First-principles data

| Crystal | Space group | System | Theory | Result | experimental value |
|---|---|---|---|---|---|
| chalcopyrite As2MgSi | I-42d | - | PBEsol0 | theoretical lowest direct bandgap 2.328 eV | band gap = 1.83 eV |
| AlInP2 | P-4m2 | +3% biaxial strain parallel to (001) | WC | theoretical lowest direct bandgap 1.494 eV | In0.5Al0.5P (zincblende random alloy, F-43m): smallest direct gap = 2.6 eV (film, low-temperature optical absorption) |
| AsBa2CaNa3P2 | Amm2 | lattice parameters set to Na3Ba2CaP2Sb values | HISS | theoretical lowest direct bandgap 2.107 eV | - |
| AgLi2LaP2 | P-3m1 | - | r2SCAN+SOC | theoretical lowest direct bandgap 0.728 eV | - |
| double perovskite La2NaO6Ta | - | -2.4% biaxial strain parallel to (010) | HSE12s+SOC | theoretical lowest direct bandgap 6.101 eV; E(ε) − E(0) 9.089 meV atom⁻¹; average in-plane stress (tensile positive) -4.590 GPa | - |
| Cs2O6RuSr | Fm-3m | - | PBEsol | theoretical lowest direct bandgap 0.454 eV | - |
| Se6SnTiZr | R3 | - | HSE06 | theoretical lowest direct bandgap 1.046 eV; orientationally averaged effective hole mass (harmonic average) 0.492 mₑ | - |
| Cl6CsInK2 | R3 | biaxially strained by +2% in the (0001) plane, cell otherwise fixed | B3PW91 | theoretical lowest direct bandgap 5.479 eV | - |